DFT results

[LDA] PbNiI4 (#12): highest spin magnetic moment among all atomic sites = 1.170 Bohr magnetons
[PBE] Al2InGaN4 (#6): polycrystalline shear wave velocity = 4.289 km/s, Debye temperature from elastic wave velocities = 617.7 K
[LDA] TaWSe4 (#12), two-dimensional crystal, 1-layer (remark: doubtful: it includes the strain energy of another functional's geometry): E_form = -0.58 eV atom⁻¹
[PBEsol] Sn3Ge2Pb(010) slab (#44), 13.4 Å thick film: mean density of states in a window of roughly ±0.2 eV centred on EF = 0.256 states/eV per atom
[SevenNet-l3i5 (machine-learned potential)] Sc3In2N5 (C2/m), neutral N vacancy (next to 4 In and 2 Sc), 30-atom cell, from the pure elements: formation energy E_f = 1.45 eV
[PBE] MnPdNiAl (#99): mean density of states in a window of roughly ±0.2 eV centred on EF = 0.540 states/eV per atom, mean Fermi velocity ⟨vF⟩ = 4.890 10⁵ m/s, degree of spin polarisation around EF = -27.88 %, highest spin magnetic moment among all atomic sites = 3.622 Bohr magnetons, polycrystalline shear modulus in the Voigt-Reuss-Hill approximation = 38.08 GPa, Young's modulus E in the Hill approximation = 105.1 GPa
[PBEsol] D019 Ti3Sn (P63/mmc), neutral Sn-on-Ti antisite, 24-atom cell, Sn-rich: formation energy E_f = -0.04 eV
[PBE+D3(BJ)] V2CO2 (#119), two-dimensional crystal, 1-layer: E_form = -1.17 eV atom⁻¹
[PBEsol] Cs2Pb2Cl3Br3 (Pmmm): lattice parameter a = 5.596 angstrom, b lattice parameter = 5.900 angstrom, lattice constant c = 11.52 angstrom, ρ = 4.481 g/cm3, average nearest-neighbor distance ⟨dNN⟩ = 3.088 angstrom, average distance d_avg from Br to the 2 nearest atoms = 2.955 angstrom
[PBE] NbSiC2(11-20) slab (#186), 6.4 Å thick film: electron work function = 3.76 eV
[PBE] zinc-blende AlAs (#216): volume = 23.6 Å³ per atom; vs experimental value: volume = 22.67 Å³/atom (diffraction)
[LDA] Mn3Ir (#194): volume = 11.0 Å³ per atom
[PBEsol] rock-salt MgO(110) slab, 4.5 Å thick film: ionization energy = 4.47 eV; vs experimental value: MgO (Fm-3m): ionisation energy = 9.1 eV (UPS)
[PBE] ThCr2Si2-type BaPd2As2, point defect B_i^{0}, 25-atom cell, chemical potentials of the pure elements: formation energy E_f = 1.19 eV
[SevenNet-l3i5 (machine-learned potential)] Co(111) slab (#225), 4.0 Å thick film: specific surface energy = 2.24 J/m2; vs experimental value: Co (Fm-3m): mean surface energy = 1.95 J/m² (solid at melting point)
[PBEsol] TiVO4(100) slab (#119), 5.7 Å thick film: magnetic moment = 0.14 μB/atom
[LDA] NiAs-type SnCu, point defect V_Cu^{0}, 32-site supercell: mean density of states in a window of roughly ±0.4 eV centred on EF = 0.316 states/eV per atom
[r²SCAN] Hf2Zr2CN3 (R3m): lattice parameter a = 3.245 angstrom, lattice constant c = 31.80 angstrom
[PBEsol] Ta2WMoP4 (Cm): E_form = -0.80 eV atom⁻¹
[r²SCAN] SrMg3 (#194) (remark: doubtful): mean density of states in a window of roughly ±0.4 eV centred on EF = 0.623 states/eV per atom
[PBE] α-ThSi2-type LaSi2, point defect Si_i^{0}, 30-site supercell, μ_La at the La-rich limit (remark: doubtful: it includes the strain energy of another functional's geometry): formation energy E_f = 4.06 eV
[PBE+D3(BJ)] monoclinic GaTe (C2/m), sheet, 2 layers: average nearest-neighbor distance ⟨dNN⟩ = 2.557 angstrom, out-of-plane distance between the outermost atoms = 12.58 angstrom, average layer spacing d_avg = 7.133 angstrom
[PET-OMat-S (machine-learned potential)] HfZrNbN3 (I4mm): C44 = 80.72 GPa
[PBE] rock-salt SnAs(001) slab (#225), 17.2 Å thick film: electron work function = 4.29 eV